Computed values

Crystal & Symmetry & System & Functional & Result & lab value \\
\hline
MnB$_{2}$O$_{4}$ & C2/c, no. 15 & - & PBE0 & band gap by PBE0 6.66 eV & - \\
Li3BiS3 & R3c & - & r²SCAN & bulk modulus 31 GPa & - \\
tricadmium silicate (Cd$_{3}$SiO$_{5}$) & P4/nmm, no. 129 & - & r²SCAN & electronic permittivity by r2SCAN 4.03 & - \\
MoTaRa$_{2}$O$_{6}$ & Fm-3m, no. 225 & - & r²SCAN & computed least direct gap 1.08 eV & - \\
B$_{4}$O$_{5}$F$_{2}$ & Cmc2$_{1}$, no. 36 & - & r²SCAN & density 2.83 g/cm³; energy above competing phases -4 meV/atom; cohesive energy 6.36 eV/atom & - \\
BaCo$_{2}$O$_{6}$C & P1, no. 1 & - & r²SCAN+U & net magnetic moment 0.00 μB per atom & - \\
copper cobaltite (CuCo$_{2}$O$_{4}$) & P2/m, no. 10 & - & r²SCAN & largest atomic moment 0.45 μB; magnetisation 0.15 T; size of the spin polarisation at Fermi level 98 %; lead of parallel spins over the best other order 26 meV per magnetic atom & - \\
Cd3As2 & I-42d & - & r²SCAN+rVV10 & volume 25.5 Å³ per atom & Cd3As2 (I41/acd): volume = 25.36 Å³/atom (100 K, diffraction) \\
BeCN$_{2}$ & Cmc2$_{1}$, no. 36 & temperature: 300 & self-consistent phonons (a learned potential corrected by r²SCAN, on DFT's structure as the potential relaxed it when warm) & lowest static frequency in the superlattice at 300 K by SCPH in a potential corrected to r2SCAN 47 cm⁻¹; static frequency of the softest mode that doubles the cell at 300 K by SCPH in a potential corrected to r2SCAN 82 cm⁻¹; static frequency of the lowest optical mode at Γ at 300 K by SCPH in a potential corrected to r2SCAN 269 cm⁻¹; static frequency of the lowest optical mode at Γ, if it's polar, at 300 K by SCPH in a potential corrected to r2SCAN 269 cm⁻¹; anharmonicity σ, with zero-point motion, at 300 K by SCPH in a potential corrected to r2SCAN 0.20; volume at 300 K by SCPH in a potential corrected to r2SCAN 7.65 Å³ per atom & - \\
Cr$_{4}$InAgSe$_{8}$ & F-43m, no. 216 & - & r²SCAN & density 5.63 g/cm³; energy above competing phases -30 meV/atom; cohesive energy 3.60 eV/atom & - \\
Ni$_{10}$Na$_{3}$O$_{20}$ & P-1, no. 2 & - & r²SCAN+rVV10 & volume 11.4 Å³ per atom & - \\
ScCrH4 & P4/mmm & no spin & r²SCAN & formation energy -0.27 eV per atom & - \\
MnHPO4·H2O & Ama2 & - & r²SCAN+U+rVV10 & net magnetic moment 0.00 μB per atom & - \\
CsPb & P42/nmc & - & r²SCAN & density 5.50 g/cm³; cohesive energy 2.14 eV/atom & - \\
L12 Pt$_{3}$Tm & - & - & GGA-PBE & density 18.32 g/cm³; energy above competing phases -186 meV/atom; states at Fermi level 0.80 per eV per atom & - \\
La4Fe3O12 & R-3 & - & r²SCAN & volume 11.8 Å³ per atom & - \\
FeZn$_{2}$HgS$_{4}$ & P-4m2, no. 115 & - & HSE & computed band gap 2.11 eV & - \\
CuLi$_{3}$ & R-3m, no. 166 & - & r²SCAN & density 2.30 g/cm³; cohesive energy 2.08 eV/atom; states at Fermi level 0.338 per eV per atom & - \\
TlLuSe2 & R-3m & - & rev-vdW-DF2 & density 8.05 g/cm³; energy above competing phases -74 meV/atom & - \\
Hg$_{3}$Cl$_{2}$ & I4/mmm, no. 139 & - & r²SCAN+D3 & net magnetic moment 0.00 μB per atom & - \\
Ba2NiTeO6 & R-3m & bands: r2scan & constrained RPA (on r²SCAN's bands without spin) & repulsion U in the frontier d bands by constrained RPA 3.8 eV; Hund's coupling J in the frontier d bands by constrained RPA 0.53 eV; ratio U/W of the frontier d bands by constrained RPA 3.87; ratio of the cost of moving an electron between two ions to its orbitals' spread by hopping 3.74 & - \\
Ga$_{4}$MnO$_{8}$ & C2/m, no. 12 & - & r²SCAN+U fit to orders, Monte Carlo & Curie temperature by the fit to orders 22 K & - \\
WFeP2 & P63/mmc & no spin & r²SCAN & volume 13.1 Å³ per atom & - \\
B1 scandium nitride & - & spin polarization neglected & r²SCAN & shear modulus 169 GPa; Young's modulus 401 GPa & - \\